AuSCl in P$\bar{1}$ / HSE06+D3(BJ) / calculated smallest direct gap: 1.405 eV
GaAl2PSb2 in Imm2 / DFT-PBEsol / calculated smallest direct gap: 0.512 eV
CdCa$_{2}$IBr$_{5}$ in Cm, +2.4% strain along [010], no Poisson relaxation / rVV10 / calculated smallest direct gap: 2.462 eV
cubic GaSb, P = 1 GPa / hybrid DFT (HSE06) / calculated smallest direct gap: 0.839 eV [expt.: GaSb (zinc-blende, F-43m) at ambient pressure: band gap 0.68 eV (direct)]
Al$_{3}$Ga$_{2}$InSb$_{6}$ in P3m1, P = 1 GPa / HSEsol / calculated smallest direct gap: 0.852 eV
tetragonal BiOBr in P4/nmm / hybrid DFT (HSE06) / calculated smallest direct gap: 3.417 eV [expt.: smallest direct gap 3.0 eV (293 K, optical absorption)]
GaZn$_{2}$PN$_{4}$ in I$\bar{4}$ / HSEsol / calculated smallest direct gap: 4.562 eV
SrZn2O3 in Immm / TASK / calculated smallest direct gap: 3.415 eV
ordered Cs$_{0.75}$Rb$_{1.25}$Te in Pm / hybrid DFT (HSE06) / calculated smallest direct gap: 2.438 eV
PbCdF$_{6}$ in R$\bar{3}$ / GW (G0W0@HSE06) / calculated smallest direct gap: 6.005 eV
AlCaPO in P6$_{3}$mc, in the unit cell of CaAlAsO / mBJ / calculated smallest direct gap: 3.784 eV
PbO in P2$_{1}$3 / DSH / calculated smallest direct gap: 3.556 eV [expt.: PbO (P4/nmm): smallest direct gap 2.84 eV (300 K, optical absorption)]
ScAs$_{3}$S$_{6}$ in R3m, in the unit cell of ScAs$_{3}$Se$_{6}$ / SCAN / calculated smallest direct gap: 1.224 eV
HgSnCs$_{2}$Br$_{6}$ in R$\bar{3}$ / HSEsol / calculated smallest direct gap: 1.687 eV
ordered In$_{0.25}$Al$_{0.75}$As$_{0.25}$Sb$_{0.75}$ in Cm, P = 2 GPa / DFT-PBEsol / calculated smallest direct gap: 0.420 eV
HgCd$_{5}$S$_{6}$ in P31m, in the unit cell of Cd$_{5}$HgSe$_{6}$ / SOGGA11-X / calculated smallest direct gap: 3.179 eV
ordered Ba$_{0.125}$Sr$_{0.875}$Si$_{2}$ in Pm / DFT-PBEsol / calculated smallest direct gap: 0.691 eV
ordered BeZn$_{2}$Se$_{2}$S$_{0.5}$Te$_{0.5}$ in P1 / DFT-PBEsol / calculated smallest direct gap: 1.653 eV
wurtzite ZnTe, strained +1.12% in shear between [1$\bar{1}$00] and [11$\bar{2}$0] / hybrid DFT (HSE06) / calculated smallest direct gap: 2.164 eV / E$_{strain}$: 0.575 meV per atom / shearing stress (τ): 0.266 GPa [expt.: ZnTe (P63mc): band gap 2.3 eV (nanostructure, micro-photoluminescence of single nanowires at room temperature)]
Lu2AlGaW2O12 in P-3 / DFT-PBEsol / calculated smallest direct gap: 3.527 eV
SnSrCs$_{2}$Te$_{4}$ in I$\bar{4}$2m, in the unit cell of Rb$_{2}$SrSnTe$_{4}$ / hybrid DFT (HSE06) / calculated smallest direct gap: 2.139 eV
HfBaN$_{2}$O$_{8}$ in C2/m / QSGW / calculated smallest direct gap: 7.217 eV
GaCd$_{2}$CuS$_{4}$ in I$\bar{4}$ / hybrid DFT (HSE06) / calculated smallest direct gap: 1.836 eV / harmonic average of the effective mass of holes over crystal directions: 0.468 m_e
zinc-blende CdSe in F$\bar{4}$3m, biaxially strained by -1% in the (110) plane / AM05 / calculated smallest direct gap: 0.662 eV [expt.: unstrained CdSe (zincblende, F-43m): band gap 1.7 eV (300 K)]